Simulation summary

When orthorhombic Mn5Fe5Si6 [Amm2] is calculated with DFT-r2SCAN, the largest atomic moment is 3.24 μB, the magnetisation is 1.48 T, the size of the spin polarisation at Fermi level is 45 % and the lead of parallel spins over the best other order is 19 meV per magnetic atom.
We ran DFT-r2SCAN on a dilute Cu solute in NbRe [Cmmm] and found that its heat of solution of Cu is 1.01 eV, its heat of solution of Cu at saturation is 1.01 eV, its change of volume by one atom of Cu is -1.6 Å³ and its excess of the heat at saturation over that from the element is 0.00 eV.
When trigonal PrAlTeO6 [P-31c] is calculated with DFT-HSE06 (remark: without spin-orbit coupling), the complexity factor of the electrons in HSE06 is 1, the electron mass in HSE06, in the lightest direction is 0.51 mₑ, the electron mass in HSE06, in the heaviest direction is 0.71 mₑ, the least vertical distance from the electrons' band to the next, near its edge, in HSE06 is 0.56 eV, the assured complexity factor of the electrons in HSE06 is 1 and the assured density-of-states mass of the electrons in HSE06 is 0.54 mₑ.
When orthorhombic ordered Mg0.75Cd0.25S [Cmmm] is calculated with DD-RSH-CAM with spin-orbit coupling, the theoretical excess of the least direct gap over the band gap by DD-RSH-CAM is 0.10 eV.
We ran r2SCAN+rVV10 on perovskite LuNiO3 [Pnma] and found that its volume is 10.1 Å³ per atom. Measurements on LuNiO3 (P21/c) find a volume of 10.31 Å³/atom (diffraction).
We ran DFT-r2SCAN on Na8Si7O18 [R-3m] and found that its volume is 11.1 Å³ per atom.
When orthorhombic Y16CoSi31 [Fmm2] is calculated with DFT-r2SCAN, the formation energy is -0.59 eV per atom.
When In2Si2O7 [C2/m] (face: (0 0 1), rich: O) is calculated with r2SCAN+rVV10, the surface energy of the lowest termination of (001) at the O-rich limit is 1.53 J/m².
When the (110) surface of Ti4TaV [C2/m] is calculated with DFT-r2SCAN, the surface energy is 2.12 J/m².
When a (11-20)-oriented trigonal SrInGeH surface [P3m1] is calculated with r2SCAN+rVV10, the surface energy is 0.92 J/m².
We ran DFT-r2SCAN on LaAlO3 [Imma] and found that its density is 6.51 g/cm³, its energy above competing phases is -69 meV/atom and its cohesive energy is 6.83 eV/atom. Measurements on LaAlO3 (rhombohedral perovskite, R-3c) find a density of 6.51 g/cm³.
We ran r2SCAN+U on infinite-layer SrCuO2 and found that its theoretical band gap is 0.66 eV. Experiment gives SrCuO2 (Cmcm) an optical gap of 1.42 eV (roughly, for light polarised along the Cu–O chains, at 300 K, by optical absorption and photoreflectance, on a single crystal).
We ran DFT-HSE06 on monoclinic CuGa2AsTe2 [Cc] and found that its net magnetic moment is 0.00 μB per atom.
When monoclinic Ir32In15B32P [C2/m] is calculated with DFT-r2SCAN, the density is 13.60 g/cm³, the energy above competing phases is 62 meV/atom, the cohesive energy is 6.01 eV/atom and the states at Fermi level is 0.35 per eV per atom.
We ran a search for hops corrected in HSE06 (with a learned potential, which alone relaxed some or all structures) on Li2FeScO4 [I-4m2] (ion: O, by: vacancy, directions: 1) (remark: here with no correction for the supercell's size) and found that its migration barrier for O by vacancies along the easiest path, by HSE06 is 1.19 eV.
When a (0001)-oriented trigonal PtAg2 surface [P-3m1] is calculated with DFT-r2SCAN, the work function is 4.70 eV.
We ran r2SCAN+rVV10 on a (0001)-oriented hexagonal ThZn2 surface [P6/mmm] and found that its surface energy is 1.55 J/m².
When orthorhombic GdHg5 [Cmmm] is calculated with DFT-r2SCAN, the formation energy is -0.27 eV per atom.
When tetragonal Sc4Ag3Al [P4/mmm] is calculated with DFT-r2SCAN, the volume is 19.8 Å³ per atom.
When orthorhombic ZnAlON [Pmc2_1] is calculated with DFT-HSE06, the theoretical band gap is 3.48 eV.
When monoclinic FeCo6 [C2/m] is calculated with DFT-r2SCAN, the shear modulus is 108 GPa and the Young's modulus is 276 GPa.
When Hg4CdSe5 [I-4m2] is calculated with DFT-HSE06, the theoretical least direct gap is 0.12 eV.
We ran DFT-r2SCAN on a neutral Zn-site vacancy (VZn) in orthorhombic ordered Hg0.25Zn0.75O [Pmn2_1] and found that its change of the net moment by a vacancy is 0.00 μB.
We ran DFT-r2SCAN on a (3 1 0)-oriented cubic Sc3ZrN3 surface [I-43m] and found that its surface energy is 1.80 J/m².
When monoclinic Sc6N5 [C2/m] is calculated with DFT-r2SCAN, the shear modulus is 137 GPa and the Young's modulus is 325 GPa.
We ran DFT-HSE06 on orthorhombic NdP3O9 [C222_1] (remark: without spin-orbit coupling) and found that its complexity factor of the electrons in HSE06 is 0.9, its electron mass in HSE06, in the lightest direction is 0.56 mₑ, its electron mass in HSE06, in the heaviest direction is 0.71 mₑ, its least vertical distance from the electrons' band to the next, near its edge, in HSE06 is 0.02 eV, its assured complexity factor of the electrons in HSE06 is 0.9 and its assured density-of-states mass of the electrons in HSE06 is 0.56 mₑ.
We ran r2SCAN+U on tetragonal CaCu32Hg15O64 [I-4] and found that its theoretical band gap is 0.49 eV.
When the (11-20) surface of LiNbO3-type ZnSnO3 [R3c] is calculated with DFT-r2SCAN, the surface energy is 1.57 J/m².
When Sn7Ge16RuO48 [P1] is calculated with DFT-r2SCAN, the formation energy is -1.72 eV per atom.
We ran DFT-HSE06 on SrMg2As2 [P-3m1] and found that its theoretical least direct gap is 2.32 eV.
When a (0001)-oriented trigonal AlGeTe3 surface [P-31m] (sites: 1) is calculated with the study of adsorption in the RPA (on RPBE's orbitals and r2SCAN+rVV10's structures), the adsorption energy of CO in the RPA is -0.07 eV.
We ran r2SCAN, harmonic on sulvanite-type Cu3VTe4 [P-43m] and found that its lowest optical phonon at Γ (negative if imaginary) by r2SCAN is 64 cm⁻¹, its highest phonon at Γ without the LO shift by r2SCAN is 293 cm⁻¹, its lowest phonon among the waves that double the cell (negative if imaginary) by r2SCAN is 35 cm⁻¹, its most imaginary phonon (negative, or 0 if there is none) by r2SCAN is 0 cm⁻¹, its top of the phonon spectrum by r2SCAN is 301 cm⁻¹ and its mean phonon frequency by r2SCAN is 146 cm⁻¹.